DFT results

Formula, Space group, lab value, Functional, Atomic volume [Å^3/atom]
WO3, P4/nmm, volume 13.83 Å³/atom (diffraction), r²SCANh, 13.8
monoclinic Ag2Ga2TeSe3, No. 5, -, r²SCAN+rVV10, 25.8
monoclinic ferric arsenate, -, volume 12.36 Å³/atom (diffraction), r2SCAN, 12.5
monoclinic AgCuGa2Te2Se2, No. 5, -, r²SCAN+rVV10, 25.6
orthorhombic Sc5SbTe4, No. 71, -, r2SCAN, 25.5
orthorhombic Cs2P3, No. 69, volume 35.29 Å³/atom (diffraction), HSEsol, 34.8
monoclinic InNb3O9, No. 11, -, r2SCAN, 12.0
Cd2Si2AsP3, C2, -, r2SCAN, 21.8
tetragonal MnCoAl2, No. 139, -, r2SCAN, 12.5
tetragonal Ba2SrSn2O7, No. 139, -, r2SCAN, 15.1
tetragonal iron digermanide, No. 140, -, r2SCAN, 14.3
hexagonal cadmium hydroxychloride, No. 186, volume 14.87 Å³/atom (diffraction), HSE06+D3, 14.6
triclinic Na4Fe(As3O9)2·4H2O, No. 2, -, r²SCAN+U, 11.9
orthorhombic Mn5As4, No. 36, -, r2SCAN, 17.3
cubic Zr3AlC, No. 221, -, r2SCAN, 18.4
monoclinic LuMoO4, No. 15, -, r2SCAN, 11.8
SrAg12, I4/mmm, -, r2SCAN, 19.4
monoclinic NaBaBO3, No. 12, volume 13.51 Å³/atom (diffraction), rev-vdW-DF2, 13.5
orthorhombic V2WCr, No. 71, -, PBEsol, 13.1
triclinic BaGa2SiS6, No. 1, -, r2SCAN, 23.2
tetragonal Zr4CN, No. 109, -, r2SCAN, 16.6
MoCoSi, Pnma, -, PBEsol, 12.3
chalcopyrite AgAlSe2, I-42d, volume 23.83 Å³/atom (diffraction), r²SCAN+rVV10, 24.3
orthorhombic K2AuBi, No. 63, -, r²SCAN+rVV10, 34.2
orthorhombic strontium scandate, No. 63, -, PBE0, 12.5
BaFe(SO4)2, P-1, -, r²SCAN+U, 13.7
wurtzite-stannite Cu2MgSiS4, -, "volume 18.83 Å³/atom (293 K, diffraction)", r2SCAN, 18.6
cubic Pt7Sb, No. 225, -, rev-vdW-DF2, 16.1
2H-SnS2, P-3m1, -, r²SCAN+rVV10, 23.1
tetragonal PbZrO4, No. 88, -, r²SCANh, 12.0
BaMg2O3, Cmc21, -, HSE06, 15.1
orthorhombic PtSi, Pnma, volume 14.79 Å³/atom (diffraction), r2SCAN, 15.1